Ga3Al [I4/mmm], at 16 GPa
functional: DFT (PBEsol)
remark: doubtful
mean Fermi velocity: 14.99 10⁵ m/s

Pt [Fm-3m]
functional: DFT (PBE)
volume: 15.7 Å³/atom
experimental value: volume = 15.09 Å³/atom (diffraction)

SnZrS4, isolated sheet
functional: rev-vdW-DF2
remark: doubtful: the gap is so narrow that the bands may be crossed or inverted
calculated band gap: 0.14 eV

Cr2Cd3O7 [Cmcm]
functional: r2SCAN meta-GGA
largest spin moment on one atom: 2.080 μB

ScInAl2N4 [P3m1], at 4.5 GPa
functional: MACE-MPA-0+D3(BJ) (machine-learned potential)
volume: 12.2 Å³/atom

AlN [Fm-3m], at 3 GPa
functional: r2SCAN meta-GGA
calculated smallest direct gap: 6.716 eV
experimental value: AlN (F-43m): smallest direct gap = 5.93 eV (film, spectroscopic ellipsometry)

ordered LiCl0.5I0.5 [P4mm]
functional: rev-vdW-DF2
lowest optical phonon at the zone centre (negative if imaginary): 114.6 cm⁻¹

ordered Mg0.75Zn0.25Ge0.5Si0.5N2 [P1]
functional: DFT (PBEsol)
volume: 11.1 Å³/atom

CuSiSb2 [P4/mmm]
functional: DFT (PBEsol)
lowest optical phonon at the zone centre (negative if imaginary): 28.05 cm⁻¹

Mo2Ta [P-3m1]
functional: DFT-LDA
density of states within about 0.2 eV of the Fermi level: 0.506 states/eV per atom
mean Fermi velocity: 7.709 10⁵ m/s

NbO2 [I41/a]
functional: revTPSS
remark: doubtful: it includes the strain energy of another functional's geometry
formation energy: -2.52 eV/atom
experimental value: NbO2 (α, I41/a): formation enthalpy = -2.7507 eV/atom (298 K)

InGaTeSe [Ima2], +1% uniaxial strain along [100]
functional: r2SCAN meta-GGA
energy relative to the unstrained cell: 0.551 meV/atom
uniaxial stress, positive in tension: 0.626 GPa

ScLaO3 [C2/c]
functional: DFT (PBEsol)
mean distance from the La site to its 4 nearest neighbours: 2.431 Å

ScLiO2 [I41/amd]
functional: r2SCAN meta-GGA
calculated band gap: 4.53 eV

Cs3TaNb2O9 [Cm], on the lattice of Rb3TaNb2O9
functional: DFT-LDA
remark: doubtful
hole mass (harmonic mean over directions): 1.176 m_e

ordered Na0.25Li0.75H [Pmmm]
functional: DFT (PBE)
calculated band gap: 3.33 eV